Crystal; Symmetry; System; Method; Remark; Result; expt.
ZnIn2SnO6; R3; +2.4% uniaxial strain along [0001]; HSE; -; calculated lowest direct bandgap 2.924 eV; -
tetragonal CdWS4; No. 88; -; HSE; -; calculated lowest direct bandgap 1.987 eV; -
rocksalt SrO; -; -; HSE; -; calculated lowest direct bandgap 4.880 eV; smallest direct gap 5.79 eV (NaCl structure, 2 K, at X)
orthorhombic Al3P2As; No. 31; -; HSE; -; calculated lowest direct bandgap 1.986 eV; -
rhombohedral SrCaAsCl; No. 160; -; DD-r2SCANH; -; calculated lowest direct bandgap 2.593 eV; -
rhombohedral Ra2LaBiO6; No. 148; -; B1WC; -; calculated lowest direct bandgap 3.591 eV; -
monoclinic ordered In0.75Ga0.25Te0.25S0.75; No. 6; -; HSE; -; calculated lowest direct bandgap 2.015 eV; -
tetragonal Cu2ZnBr4; No. 111; pressurized to 4.5 GPa; HSE; -; calculated lowest direct bandgap 2.893 eV; -
monoclinic YLuCu2Te4; No. 10; -; r2SCAN+D3(BJ)-ATM; -; calculated lowest direct bandgap 0.861 eV; -
orthorhombic ordered Mg0.2Cd0.8Se0.2Te0.8; No. 44; -; B3PW91; -; calculated lowest direct bandgap 1.968 eV; -
monoclinic Y2C3N6; No. 12; -2.4% biaxial strain parallel to (001); HSE; -; "calculated lowest direct bandgap 3.738 eV; total energy per atom referenced to zero strain 8.154 meV per atom; half-trace of the in-plane stress tensor (compression negative) -4.440 GPa"; -
rhombohedral Rb2Na2HgAs2; No. 166; lattice parameters set to K2Na2HgAs2 values; DD-r2SCANH; -; calculated lowest direct bandgap 2.042 eV; -
FeSi-type RuSi; -; -3% biaxial strain parallel to (111); LDA; doubtful: the gap is so narrow that the bands may be crossed or inverted; calculated lowest direct bandgap 0.207 eV; unstrained RuSi (P213): band gap 0.26 eV (electrical transport)
rhombohedral ordered Sn0.5Ge0.5S0.5Te0.5; No. 160; -; HSE; doubtful: the k-points may have missed a band edge, or a crossing of bands; calculated lowest direct bandgap 0.419 eV; -
monoclinic BaPtAs2O8; No. 12; -; QSGW; -; calculated lowest direct bandgap 5.010 eV; -
tetragonal CsRbGeBr4; No. 107; -1% biaxial strain parallel to (110); HSE; -; calculated lowest direct bandgap 1.669 eV; -